crystal, symmetry, system, functional, remark, result, experiment
ZrGe2, Cmcm, -, r2SCAN, -, bulk modulus K 117 GPa, -
Gd3ZnO, Pm-3m, -, r2SCAN, -, ρ_calc 8.43 g cm⁻³; E_compound − E_competing phases 79 meV per atom; cohesive energy 4.58 eV per atom; electronic density of states at the Fermi level N(EF) 0.52 per eV per atom, -
CaCrO4, I4_1/a, "(213) facet, without spin polarization", r2SCAN, -, IP 7.78 eV, -
TaW3, Immm, (110) facet, r2SCAN, -, surface energy per unit area 3.77 J/m2, -
ScPd8, I4/mmm, -, r²SCAN+rVV10, -, ρ_calc 10.99 g cm⁻³; E_compound − E_competing phases -13 meV per atom; cohesive energy 4.84 eV per atom; electronic density of states at the Fermi level N(EF) 1.11 per eV per atom, -
PdAl, R-3, (11-20) surface, r²SCAN+rVV10, -, work function φ 4.68 eV, -
HfRhGe, Pnma, (210) facet, r2SCAN, -, r²SCAN ΔE_ads(F) -1.971 eV, -
Ni5Pt2, C2/m, -, r2SCAN, -, "largest site-resolved magnetic moment 0.89 Bohr magnetons; magnetisation μ0M 0.65 T; absolute value of the spin polarization at EF 75 %; lowest energy among non-FM spin configurations, referenced to FM 60 meV per magnetic atom", -
α-Bi2Mo3O12, -, -, HSE06, -, calculated smallest direct gap 4.01 eV; calculated energy gap including spin-orbit interaction 3.74 eV; ρ_calc 6.03 g cm⁻³; E_compound − E_competing phases 6 meV per atom, "band gap 2.88 eV, density 5.95 g/cm³"
In12Sb3PO28, C2/m, -, HSE06, -, E_form -1.57 eV per atom, -
Ta3O8, Pmma, (101) facet, r2SCAN, -, surface energy per unit area 0.75 J/m2, -
LaTeI, Pmmn, -, "an estimate of Ce³⁺'s light (r²SCAN+U ΔSCF and a learned potential's force constants, scaled to measurement)", -, estimated photon energy of 5d → 4f emission from trivalent cerium 2.51 eV, -
Na2MnSe2, Ibam, -, r2SCAN, -, ρ_calc 3.58 g cm⁻³; E_compound − E_competing phases -11 meV per atom; cohesive energy 3.28 eV per atom, -
CsAu3Si2, Pmmn, (111) surface, r2SCAN, -, surface energy per unit area 0.56 J/m2, -
Ti4CO5, C2/m, -, r2SCAN, -, net spin moment 0.00 μ_B/atom, -
AgZnGaTe3, C222_1, (011) facet, r2SCAN, -, surface energy per unit area 0.29 J/m2, -
CaLaCoNbO6, Pc, -, r2SCAN, -, E_form -2.94 eV per atom, -
Zr2Co2Zn, P4/mbm, (100) facet, r2SCAN, -, surface energy per unit area 1.83 J/m2, -
B19 MoRh, Pmma, (011) surface, r2SCAN, -, work function φ 4.50 eV, -
Gd2CF2, P-3m1, -, r2SCAN, -, ρ_calc 7.84 g cm⁻³; E_compound − E_competing phases -71 meV per atom; cohesive energy 6.07 eV per atom, -
HfMn6Ge6, P6/mmm, -, r2SCAN, -, E_form -0.26 eV per atom, -
AgHg2GaS4, Pmn21, (010) surface, r²SCAN+rVV10, -, surface energy per unit area 0.33 J/m2, -
Sr2Zn2In, C2/c, -, r2SCAN, -, net spin moment 0.00 μ_B/atom, -
NdCr2Ge2N, P4/mmm, -, r2SCAN, -, cell volume per atom 15.7 Å³ per atom, -
Cu2CdSiTe4, Pmn2_1, -, r²SCAN+rVV10, -, elastic shear modulus 24 GPa; Young's modulus 62 GPa, -
Na2SrMnV2O8, P2_1/c, gallium interstitial defect, r²SCAN+U, with the framework broken, interstitial gallium binding energy -2.61 eV, -
ZnMoO4, C2/m, (110) facet, r2SCAN, -, surface energy per unit area 0.25 J/m2, -
La3Ni2Cu3, Cmcm, -, r2SCAN, -, E_form -0.22 eV per atom, -
Zn2AlO2N, Cc, -, r2SCAN, -, E_form -1.69 eV per atom, -
CaPbO3, P-1, (101) facet, r2SCAN, -, surface energy per unit area 0.87 J/m2, -
Mo2O3, R-3c, (0001) facet, r²SCAN+U, -, H adsorption energy at an anion site 0.76 eV, -
Gd2BiI2, P-3m1, -, r²SCAN+rVV10, -, exfoliation energy (E_exf) 13.7 meV Å⁻²; exfoliation energy per unit area without the van der Waals term 2.05 meV Å⁻², -